Crystal & Symmetry & Functional & Remark & Volume per atom [Å³/atom] & lab value \\
\hline
NiCO3 & #167 & PBE+D3 & D3 may have made this false & 9.0 & volume 8.98 Å³/atom (diffraction) \\
CsCl-type LuIr & - & r2SCAN meta-GGA & - & 18.6 & volume 18.46 Å³/atom (diffraction) \\
NbF5 & #12 & PET-OMat (a learned potential that was trained on PBE), at its own relaxed structure and not DFT's & - & 17.1 & volume 14.72 Å³/atom (diffraction) \\
CsGdCdSe3 & Cmcm & DFT (PBE) & - & 33.4 & volume 31.48 Å³/atom (153 K, diffraction) \\
NdB6 & Pm-3m & HSE06+D3 & - & 9.7 & volume 10.05 Å³/atom (diffraction) \\
chalcopyrite AgAlTe2 & - & B3LYP & - & 32.4 & volume 29.31 Å³/atom (diffraction) \\
CuAu-type NbIr & - & revPBE & - & 16.2 & volume 15.65 Å³/atom (diffraction) \\
NdVO4 & #141 & r2SCAN meta-GGA & - & 14.5 & volume 14.39 Å³/atom (diffraction) \\
γ-CuBr & F-43m & vdW-DF2 & - & 26.1 & volume 23.03 Å³/atom (diffraction) \\
LiH & #225 & revPBE & - & 8.4 & volume 8.16 Å³/atom (diffraction) \\
chalcopyrite AgFeSe2 & - & B3LYP & - & 25.8 & - \\
spinel ZnCr2S4 & #227 & vdW-DF2 & - & 19.4 & volume 17.72 Å³/atom (diffraction) \\
NbPt3 & #11 & PET-OMATPES (a learned potential that was trained on r²SCAN), at its own relaxed structure and not DFT's & - & 15.8 & volume 15.35 Å³/atom (diffraction) \\
Bi2Mo2O9 & P21/c & SCAN & - & 14.7 & volume 14.81 Å³/atom (diffraction) \\
LaRh & #63 & LAK & - & 25.4 & - \\
NaYbS2 & R-3m & revPBE & - & 23.4 & volume 22.07 Å³/atom (diffraction) \\